We ran DFT (PBE) on an Al-on-Si substitution (AlSi) in C₃Mo₂SiZr₂ (P6₃mc, hexagonal) (with 25% aluminum) and found that its density of states within about 0.4 eV of the Fermi level is 0.361 states/eV per atom. We ran DFT (PBEsol) on a neutral Nb vacancy defect (VNb) in Li₂NbO₆Ta (R3, rhombohedral) (40-atom simulation cell) and found that its net spin moment of the cell is 5 μB and its largest spin moment on one atom is 0.817 μB. When a neutral O interstitial in fcc Ir (Fm-3m) (27-atom cell) is calculated with DFT (PBEsol), the density of states within about 0.4 eV of the Fermi level is 0.908 states/eV per atom. We ran rev-vdW-DF2 on a neutral S-on-Te antisite in TaWS3Te (P3m1) (24-atom cell) and found that its mean outward shift of the defect site's first shell of neighbours is -0.052 Å and its largest shift of a host atom is 0.058 Å. We ran DFT (PBEsol) on a Cd-on-Fe substitution (CdFe) in LiNbO3-type FeInO₃ (with 12.5% cadmium) (remark: not the ground state; doubtful: the cell isn't fully relaxed) and found that its density of states within about 0.4 eV of the Fermi level is 0.477 states/eV per atom, its spin polarisation near the Fermi level is -34.89 %, its net spin moment of the cell is 33.44 μB and its largest spin moment on one atom is 3.910 μB. We ran DFT (PBE) on AlMg(10-10) surface (R-3m, rhombohedral) (d_slab = 5.3 Å) and found that its work function is 3.92 eV. When BeCdP₄Sn₂(100) surface (I-4, tetragonal) (d_slab = 14.2 Å) is calculated with DFT (r2SCAN), the mean distance to the nearest neighbour is 2.319 Å, the distance between the film's outermost nuclei is 13.42 Å and the shortest distance between two atoms is 2.077 Å. When AuCoLi₂Mg₄(11-20) surface (R-3m, rhombohedral) (d_slab = 9.0 Å) is calculated with PET-MAD-S 1.6 (machine-learned potential), the surface energy is 1.00 J/m². Experimentally, BiSBr (Pnma) has a = 8.02, b = 4.01, c = 9.7 Å (diffraction, on the paper's own axes). We ran PBE+D3(BJ) on demicheleite-(Br) (bismuth thiobromide) and found that its lattice constant a is 8.157 Å, its lattice constant b is 4.053 Å and its lattice constant c is 9.719 Å. We ran DFT (PBE) on Zn substituting for B in B2Te5 (I4/m) (x_Zn = 6.25%) and found that its calculated gap between filled and empty levels is 0.000 eV. We ran DFT-LDA on vacancy-ordered double perovskite cesium chlorostannate(111) surface (d_slab = 6.2 Å) (remark: doubtful: it includes the strain energy of another functional's geometry) and found that its surface energy is 0.12 J/m². We ran DFT-LDA on CaNi₂Si₂ (I4/mmm, tetragonal) and found that its calculated band gap is 0.00 eV. When an O-on-N substitution (ON) in LaNSc₃ (Pm-3m, cubic) (with 14.3% oxygen) is calculated with DFT-LDA, the density of states within about 0.4 eV of the Fermi level is 1.077 states/eV per atom. We ran PBE+D3(BJ) on a two-dimensional (2D) nanosheet of O₂PbSn (P4/nmm, tetragonal) (1L nanosheet) and found that its cleavage energy is 0.47 J/m². When Ca₂IP(11-20) surface (R-3m, rhombohedral) (d_slab = 17.2 Å) is calculated with PET-MAD-S 1.6 (machine-learned potential), the surface energy is 0.79 J/m². We ran DFT (PBE) on a neutral B vacancy in BN (Fmm2) (24-atom cell) (remark: doubtful: the moment doesn't fit the electron count, so bands are partly filled on this k-mesh) and found that its net spin moment of the cell is 2.544 μB and its largest spin moment on one atom is 0.311 μB.